Computed values

| Formula | Space group | System | Theory | Remark | Result | measured |
|---|---|---|---|---|---|---|
| ordered ZnS0.6Se0.4 | R3m | uniaxial strain ∥ [1-100]: -2.4% | LDA | - | mean transverse strain 0.737 % | - |
| ordered ZnSn0.5Si0.5O3 | R3 | (11-20) biaxial strain, ε = +3% | r²SCAN | - | calculated band gap 2.34 eV | - |
| Al2NP | P3m1 | - | LDA | - | energy of formation -0.92 eV/atom | - |
| rock salt titanium carbide | Fm-3m | under 3 GPa | r²SCAN | - | lattice constant a 4.317 Å; density 4.944 g/cm³; mean distance to the nearest neighbour 2.158 Å; shortest distance from Ti to its first shell of neighbours 2.158 Å; longest distance from Ti to its first shell of neighbours 2.158 Å; change in volume -1.119 % | TiC (Fm-3m) at ambient pressure: a = 4.32 Å; TiC (NaCl type, Fm-3m) at ambient pressure: density = 4.938 g/cm³ (theoretical (from lattice)) |
| VMgF5 | C2/c | - | r²SCAN | - | net moment 0.29 μB/atom | - |
| TiF2Br2 | Cmmm | +1.6% biaxial strain in the (010) plane, other dimensions held | MACE-MPA-0+D3(BJ) (machine-learned potential) | - | energy relative to the unstrained cell 5.424 meV/atom; mean in-plane stress, positive in tension 2.085 GPa | - |
| ordered CsPbCl1.5I0.5Br | Pmm2 | (001) biaxial strain, ε = +2% | PBEsol | - | mean electron mass 0.23 m_e | - |
| InSc2YN4 | P4/mmm | - | LDA | - | elastic constant C44 126.1 GPa; Poisson's ratio (Hill average) 0.234; longitudinal speed of sound in a polycrystal 7.933 km/s; transverse speed of sound in a polycrystal 4.674 km/s; elastic Debye temperature 671.3 K | - |
| alpha-lithium gallate | - | uniaxial strain ∥ [11-20]: -1.2% | PBEsol | without LO-TO splitting | top optical phonon 569 cm-1 | - |
| carbon | - | isolated sheet, under an in-plane biaxial strain of +1.2% | HSE06 | doubtful | work function 4.40 eV | - |
| Sr2CuWO6 | I4/m | -1.5% uniaxial strain along [100] | SevenNet-0 (machine-learned potential) | - | volume 12.9 Å³/atom | unstrained Sr2CuWO6 (I4/m): volume = 12.40 Å³/atom (diffraction) |
| Ga2InN3 | I-4m2 | under uniaxial strain of +2% in the [001] direction, other dimensions fixed | PBE | - | hole mass (harmonic mean over directions) 0.136 m_e; energy relative to the unstrained cell 3.271 meV/atom; uniaxial stress, positive in tension 4.386 GPa | - |
| ordered Hf0.25Ti0.75O2 | C2/m | uniaxial strain ∥ [010]: -3% | GFN1-xTB (tight binding) | - | hole mass (harmonic mean over directions) 0.851 m_e; energy relative to the unstrained cell 8.153 meV/atom; uniaxial stress, positive in tension -9.376 GPa | - |
| Pd4Ba2PGe3 | P4mm | - | PBE | doubtful: the k-mesh, or the interpolation on it, may be too coarse | density of states within about 0.2 eV of the Fermi level 0.494 states/eV per atom | - |
| TiRu | Pm-3m | - | LDA | - | bulk modulus 248 GPa | - |
| InGaSe2 | I222 | - | PBE | - | energy of formation -0.44 eV/atom | - |
| Cd3Te3O10 | P21 | - | PBE | doubtful: it includes the strain energy of another functional's geometry | energy of formation -0.89 eV/atom | - |
| PdFeV6 | Pm-3 | - | SevenNet-l3i5 (machine-learned potential) | - | lowest optical phonon at the zone centre (negative if imaginary) 144.1 cm⁻¹ | - |
| Au2Th | P6/mmm | under 3 GPa | r²SCAN | - | lattice constant a 4.755 Å; lattice constant c 3.395 Å; density 15.64 g/cm³; mean distance to the nearest neighbour 2.906 Å; shortest distance from Au to its first shell of neighbours 2.745 Å; longest distance from Au to its first shell of neighbours 2.745 Å | Au2Th (P6/mmm) at ambient pressure: a = 4.74, c = 3.402 Å (diffraction) |
| cubic perovskite HfSnO3 | - | - | PBE0@PBE | - | calculated band gap 3.39 eV | - |
| IGZO | R3m | uniaxial strain ∥ [1-100]: -0.75% | PBE | - | energy relative to the unstrained cell 0.347 meV/atom; uniaxial stress, positive in tension -1.111 GPa | - |
| CoAg6O4 | P63mc | - | PBE+U | - | volume 14.4 Å³/atom | - |
| ordered Ba0.5Sr0.5HfO3 | P4/mmm | uniaxial strain ∥ [110]: -1% | PBEsol | - | mean electron mass 0.45 m_e | - |
| rock-salt MgSe | Fm-3m | - | PBEsol | - | mean electronic relative permittivity 6.634; long-wavelength refractive index (mean over directions) 2.576; birefringence (extraordinary less ordinary index) 0.000 | electronic permittivity = 5.95 (rock-salt), refractive index = 2.44 (rock salt, at 589 nm) |
| Ni2CoSi | Fm-3m | - | PBEsol | - | density 8.086 g/cm³; mean distance to the nearest neighbour 2.389 Å; lattice constant a 5.517 Å; mean distance from the Co site to its 8 nearest neighbours 2.389 Å | - |
| RuNiAl4 | I4/mmm | -1.5% biaxial strain in the (001) plane | PBEsol | - | volume 15.5 Å³/atom | - |
| chromia | R-3c | (10-10) biaxial strain, ε = +2% | HSE06 | - | net moment 0.00 μB/atom | - |
| ordered Sn0.5Ge0.5Se | - | isolated sheet | HSE06@PBE | - | calculated band gap 1.26 eV | - |
| rock salt yttrium bismuthide | Fm-3m | - | PBE | - | density of states within about 0.2 eV of the Fermi level 0.150 states/eV per atom | - |
| ReWV2Zr2 | C2/m | - | PET-OMAD-S (machine-learned potential) | - | bulk modulus 178 GPa | - |
| ordered InP0.5As0.5 | P-4m2 | - | GFN1-xTB (tight binding) | - | volume 27.3 Å³/atom | - |
| LiNbO3-type lithium tantalate | - | - | SevenNet-l3i5+D3(BJ) (machine-learned potential) | - | energy of formation -2.76 eV/atom | formation enthalpy = -1419.2 kJ/mol (hexagonal, 298 K) |